First-principles data

triclinic C14H6Br2O2 (#2), under an applied pressure of 8 GPa; r²SCANh; calculated lowest direct band-gap energy E_dir 1.554 eV
monoclinic PdGeS3 (#12); MVS; calculated lowest direct band-gap energy E_dir 1.627 eV
hexagonal SnZnSSe (#186), biaxially strained by +1% in the (0001) plane; revM11; calculated lowest direct band-gap energy E_dir 5.306 eV
rhombohedral lanthanum indium selenide (LaInSe2) (#160); r²SCAN; calculated lowest direct band-gap energy E_dir 2.109 eV
rhombohedral InK2AsI6 (#146); vdW-DF-C09; calculated lowest direct band-gap energy E_dir 0.635 eV
orthorhombic ZnCu2SiS2Se2 (#42), under an applied pressure of 8 GPa; revM06; calculated lowest direct band-gap energy E_dir 4.028 eV
orthorhombic copper bismuth oxide (CuBiO2) (#71); PBEsol; calculated lowest direct band-gap energy E_dir 0.650 eV
beta-zinc pyrovanadate; PBEsol; calculated lowest direct band-gap energy E_dir 2.112 eV
rhombohedral As2S2Se (#166), biaxially strained by +0.75% in the (0001) plane; HSE06+D3; calculated lowest direct band-gap energy E_dir 1.411 eV; mh* (harmonic average over directions) 0.567 mₑ; energy relative to the unstrained structure 1.079 meV per atom; mean in-plane stress (negative in compression) 1.091 GPa
monoclinic Hf2Ag4Se5S (#6); HSEsol; calculated lowest direct band-gap energy E_dir 1.540 eV; median energy of optical transitions 4.506 eV
CrVO4-type gallium phosphate; GW (G₀W₀@r²SCAN); calculated lowest direct band-gap energy E_dir 6.528 eV; vs lab value: GaPO4 (P3121): band gap = 7.1 eV
triclinic C6H14N4O4Te2 (#2), under an applied pressure of 2 GPa; HSE06+D3(BJ); calculated lowest direct band-gap energy E_dir 2.464 eV